Task: estimate the SCAN+rVV10 result for LaIr2B2N (I4/mmm) (+0.8% uniaxial strain along [001]).
Answer: electronic density of states near the Fermi level (within about 0.2 eV) 0.185 states/eV per atom, E_strain 0.764 meV per atom and tension-positive uniaxial stress 2.150 GPa

Q: What does rev-vdW-DF2 give for V₄FeMo₃ (Fmmm, No. 69)?
A: The electronic density of states near the Fermi level (within about 0.2 eV) is 0.789 states/eV per atom.

Task: estimate the v2-sregTM result for Sc2MnRu2Sn (P-3m1).
Answer: electronic density of states near the Fermi level (within about 0.2 eV) 0.343 states/eV per atom, spin polarisation near the Fermi level -39.57 % and largest single-site spin moment (m_max) 3.168 μ_B

Q: What does LDA (VWN) give for ZrPt₂SSe₅ (P3m1, No. 156)?
A: The electronic density of states near the Fermi level (within about 0.2 eV) is 0.134 states/eV per atom.

Task: estimate the optB86b-vdW result for HfRhPtGa (I-4m2, No. 119).
Answer: electronic density of states near the Fermi level (within about 0.2 eV) 0.245 states/eV per atom and Fermi velocity averaged over the Fermi surface 3.174 10⁵ m/s

Q: What does PBEsol+SOC give for Heusler NbCo₂Al (+4.5% shear strain between [001] and [110])?
A: The electronic density of states near the Fermi level (within about 0.2 eV) is 0.380 states/eV per atom, the largest single-site spin moment (m_max) is 1.000 μ_B and the maximum absolute site-resolved orbital moment m_orb is 0.036 μ_B.
When unstrained NbCo2Al (Fm-3m) is measured, the ordered moment is 0.67 μB (for Co).

Q: What does r²SCAN give for Sc₂GeTe (P6₃/mmc, No. 194)?
A: The electronic density of states near the Fermi level (within about 0.2 eV) is 0.159 states/eV per atom.

Task: estimate the r2SCAN+D3(BJ) result for MoRh (Cmmm).
Answer: electronic density of states near the Fermi level (within about 0.2 eV) 0.863 states/eV per atom and Fermi velocity averaged over the Fermi surface 3.714 10⁵ m/s

Q: What does GGA-PBEsol give for In₃AsS₂ (Immm, No. 71)?
A: The electronic density of states near the Fermi level (within about 0.2 eV) is 0.270 states/eV per atom, the VRH shear modulus G is 31.75 GPa, the VRH-averaged elastic modulus E is 82.44 GPa, the Poisson's ratio (Voigt–Reuss–Hill average) is 0.298, the aggregate compressional wave velocity V_P is 4.255 km s⁻¹ and the polycrystalline transverse sound velocity is 2.281 km s⁻¹.

Task: estimate the r²SCAN result for ordered Hf₀.₅Ti₀.₅Se₃ (Pm, No. 6) (on the lattice of HfTiS6).
Answer: electronic density of states near the Fermi level (within about 0.2 eV) 0.163 states/eV per atom

Q: What does r2SCAN+rVV10 give for HfZrPt₂Ga₄ (Amm2, No. 38) (at 4 GPa)?
A: The electronic density of states near the Fermi level (within about 0.2 eV) is 0.330 states/eV per atom.

Task: estimate the r2SCAN+D3(BJ)-ATM+SOC result for La₂AuCu (Pm, No. 6).
Answer: electronic density of states near the Fermi level (within about 0.2 eV) 0.707 states/eV per atom and Fermi velocity averaged over the Fermi surface 3.552 10⁵ m/s

Task: estimate the r²SCAN result for Ta₂W₂CN₃ (Pm, No. 6).
Answer: electronic density of states near the Fermi level (within about 0.2 eV) 0.244 states/eV per atom

Task: estimate the GGA-PBEsol result for CaZnSi (C2/m, No. 12) (on the lattice of CaZnAl).
Answer: electronic density of states near the Fermi level (within about 0.2 eV) 0.313 states/eV per atom, unscreened plasma energy averaged over polarisation directions 3.036 eV and direction-averaged ρλ 28.91 10⁻¹⁶ Ω m²

Q: What does HSE06 give for Heusler FeCo₂Ga (-1.5% uniaxial strain along [111])?
A: The electronic density of states near the Fermi level (within about 0.2 eV) is 0.719 states/eV per atom, the spin polarisation near the Fermi level is -64.87 %, the largest single-site spin moment (m_max) is 3.225 μ_B, the E_strain is 1.900 meV per atom and the tension-positive uniaxial stress is -2.103 GPa.

Q: What does HSE06 give for NiB4 (R-3m)?
A: The electronic density of states near the Fermi level (within about 0.2 eV) is 0.102 states/eV per atom, the VRH shear modulus G is 179.6 GPa, the VRH-averaged elastic modulus E is 439.3 GPa, the single-crystal elastic constant C11 is 438.0 GPa, the single-crystal elastic constant C12 is 122.8 GPa and the single-crystal elastic constant C13 is 184.4 GPa.

Q: What does LDA give for AuCuSb₂ (Amm2, No. 38)?
A: The electronic density of states near the Fermi level (within about 0.2 eV) is 0.337 states/eV per atom and the Fermi velocity averaged over the Fermi surface is 7.615 10⁵ m/s.

Q: What does SG4 give for ScPdNi₄ (F-43m, No. 216) (+1.5% uniaxial strain along [110])?
A: The electronic density of states near the Fermi level (within about 0.2 eV) is 1.170 states/eV per atom, the E_strain is 2.032 meV per atom and the tension-positive uniaxial stress is 3.334 GPa.

Task: estimate the GGA-PBEsol result for Si₂CGe (Fmm2, No. 42).
Answer: electronic density of states near the Fermi level (within about 0.2 eV) 0.077 states/eV per atom, VRH shear modulus G 64.74 GPa, VRH-averaged elastic modulus E 163.0 GPa, Poisson's ratio (Voigt–Reuss–Hill average) 0.259, H_V (empirical estimate) 9.776 GPa and aggregate compressional wave velocity V_P 7.441 km s⁻¹

Task: estimate the rSCAN result for TiP-type ZrAs (P63/mmc).
Answer: electronic density of states near the Fermi level (within about 0.2 eV) 0.319 states/eV per atom

Q: What does GGA-PBEsol give for Cd₄Co (I4/m, No. 87) (+0.75% biaxial strain in the (001) plane)?
A: The electronic density of states near the Fermi level (within about 0.2 eV) is 0.480 states/eV per atom, the E_strain is 0.461 meV per atom and the ⟨σ_∥⟩ (tension positive) is 0.527 GPa.

Q: What does LDA+SOC give for CuFeSe₂ (P-4m2, No. 115) (on the lattice of MnFeSe2)?
A: The electronic density of states near the Fermi level (within about 0.2 eV) is 0.772 states/eV per atom, the largest single-site spin moment (m_max) is 2.164 μ_B and the maximum absolute site-resolved orbital moment m_orb is 0.072 μ_B.

Task: estimate the r2SCAN+SOC result for TaCr2SiC4 (P3m1) (at 4.5 GPa).
Answer: electronic density of states near the Fermi level (within about 0.2 eV) 0.295 states/eV per atom, largest single-site spin moment (m_max) 2.122 μ_B and maximum absolute site-resolved orbital moment m_orb 0.017 μ_B

Task: estimate the GGA-PBEsol result for YZnSn₂ (P4/nmm, No. 129) (+1% biaxial strain in the (001) plane).
Answer: electronic density of states near the Fermi level (within about 0.2 eV) 0.421 states/eV per atom, E_strain 1.810 meV per atom and ⟨σ_∥⟩ (tension positive) 1.317 GPa